{"compound": "orthorhombic TaTiP", "space_group": "Pnma, #62", "method": "WC", "density of states within about 0.4 eV of the Fermi energy [states/eV per atom]": 0.425}
{"compound": "SnGe3Si10", "space_group": "R3m", "system": "-2% biaxial strain in the (0001) plane", "method": "PBEsol", "atomic volume [Å3/atom]": 21}
{"compound": "Ni6AlGaSi4", "space_group": "P6/mmm", "method": "PET-OMat-S (machine-learned potential)", "compression modulus [GPa]": 157}
{"compound": "Rh3Pt4", "space_group": "Immm", "system": "at 8 GPa", "method": "r²SCAN", "atomic volume [Å3/atom]": 14}
{"compound": "tetragonal Ca5PdCu4", "space_group": "P4/mmm, #123", "system": "on the lattice of Ca5PdAg4", "method": "PBEsol", "density of states within about 0.2 eV of the Fermi energy [states/eV per atom]": 0.626}
{"compound": "Sr2MnWO6", "space_group": "P21/c", "method": "r²SCAN", "remark": "not the ground state", "elastic Debye temperature θ_D [K]": 439.2}
{"compound": "rhombohedral Cd2AlIn3S8", "space_group": "R-3m, #166", "method": "PBEsol", "m_e* [m₀]": 0.13}
{"compound": "monoclinic CoPd2", "space_group": "C2/m, #12", "system": "no spin", "method": "PBEsol", "atomic volume [Å3/atom]": 13}
{"compound": "tetragonal YCo2P2", "space_group": "P4/nmm, #129", "method": "OFR2", "remark": "doubtful: it includes the strain energy of another functional's geometry", "E_f [eV atom⁻¹]": -1.0}
{"compound": "monoclinic Hf4Mo", "space_group": "C2/m, #12", "method": "HSE06", "atomic volume [Å3/atom]": 21}
{"compound": "hexagonal ZnMoN2", "space_group": "P-6m2, #187", "method": "SCAN+rVV10", "remark": "doubtful: it includes the strain energy of another functional's geometry", "energy difference ΔE with respect to the P63/mmc ordered configuration [meV per atom]": 342.3}
{"compound": "triclinic C26H26Br2N2S3", "space_group": "P-1, #2", "method": "rVV10", "atomic volume [Å3/atom]": 11, "experimental value": "volume 11.26 Å³/atom (298 K, diffraction)"}